{"formula": "c-Zr₃N₄", "xc": "r2SCAN", "K0 [GPa]": 194, "experimental value": "bulk modulus = 217 GPa (give or take 20, corrected for porosity, by picosecond laser ultrasonics, on a porous, oxygen-bearing polycrystal)"}
{"formula": "anti-La2O3-type Mg₃Sb₂", "xc": "r2SCAN", "K0 [GPa]": 46, "experimental value": "bulk modulus = 38 GPa (trigonal CaAl2Si2-type, 300 K, equation of state fit to powder XRD)"}
{"formula": "hexagonal SnZrCu₂", "sg": "#194", "xc": "r2SCAN", "calculated Eg [eV]": 0.0}
{"formula": "tetragonal Ba₂OTe", "sg": "#129", "xc": "HSE06", "calculated direct gap Eg^dir [eV]": 2.61, "experimental value": "band gap = 2.93 eV (single crystal, optical absorption edge)"}